Computed values

r2SCAN predicts that HfGa2-type TiAl2 has a formation energy of -0.47 eV per atom.
r2SCAN gives LISe [Pna2_1] a formation energy of -1.05 eV per atom.
r2SCAN+rVV10 predicts that TlSbO2 [C2/c] has a formation energy of -1.21 eV per atom.
r2SCAN gives LaGdAc2O6 [C2/m] a formation energy of -3.62 eV per atom.
r2SCAN+rVV10 predicts that KNa2TaTe4 [I-42m] has a formation energy of -0.81 eV per atom.
r2SCAN gives ScBe3AlC3 [P2_1/m] a formation energy of -0.39 eV per atom.
HSE06 predicts that RbPbSnTe2Cl [Pmn2_1] has a formation energy of -0.92 eV per atom.
r2SCAN gives KNa2BaH5 [C2] a formation energy of -0.37 eV per atom.
r2SCAN gives KNaMoO4 [C2/m] a formation energy of -2.22 eV per atom.
PBE gives La2AlGe [Pmmn] a formation energy of -0.65 eV per atom.
r2SCAN predicts that beta-triberyllium dinitride has a formation energy of -1.19 eV per atom. Measurements on it find a formation enthalpy of -571.1 kJ/mol, or -1.184 eV/atom (hexagonal, 298.15 K).
r2SCAN gives IrGa [P213] a formation energy of -0.42 eV per atom. Measurements on IrGa (Pm-3m) find a formation enthalpy of -86.6 kJ/mol, or -0.4488 eV/atom (298 K, direct synthesis calorimetry).
r2SCAN+rVV10 predicts that Ti3Pt2Pb2 [I4/mmm] (spin-unpolarized) has a formation energy of -0.45 eV per atom.
r2SCAN gives trizinc divanadate [Imm2] a formation energy of -2.08 eV per atom.
r2SCAN predicts that NaBH3 [R-3m] has a formation energy of -0.35 eV per atom.
PBE gives BaAuSb [P63/mmc] a formation energy of -0.94 eV per atom.